Simulation summary

trigonal Zn7HgSe7Te in P3m1, no. 156, -1% strain applied along the [0001] axis | HSE | V/N 24.5 Å^3/atom
Sr4Pd8Bi3Sb in Fmm2, +3% biaxial strain in the (010) plane | PET-OMAD-S (machine-learned potential) | V/N 24.4 Å^3/atom
rhombohedral Na5AuAs2 in R-3m, no. 166 | MACE-MPA-0 (machine-learned potential) | V/N 23.7 Å^3/atom
monoclinic Ca3Ga4Al2 in C2/m, no. 12 | GGA-PBEsol | V/N 21.5 Å^3/atom
Co3PdNi4 in C2/m, at 5 GPa | EAM (force field) | V/N 11.3 Å^3/atom
hexagonal CHCl3 in P63, no. 173, external pressure of 8 GPa | HSE06+D3 | V/N 15.1 Å^3/atom
cubic Fe3Ge in Pm-3n, no. 223 | GGA-PBEsol | V/N 11.8 Å^3/atom; vs lab value: Fe3Ge (P63/mmc): volume 12.21 Å³/atom (diffraction)
hexagonal K2Ag in P6/mmm, no. 191 | DFT-LDA | V/N 32.5 Å^3/atom
Sn5SiC4 in R3m | rev-vdW-DF2 | V/N 17.3 Å^3/atom
cubic NiAuCuIn in F-43m, no. 216 | r²SCAN | V/N 14.8 Å^3/atom
In2F3 in C2/m, -0.75% biaxial strain in the (001) plane | SevenNet-l3i5 (machine-learned potential) | V/N 19.5 Å^3/atom
L21 NbCo2Al, -1.5% strain applied along the [001] axis | r²SCAN | V/N 13.0 Å^3/atom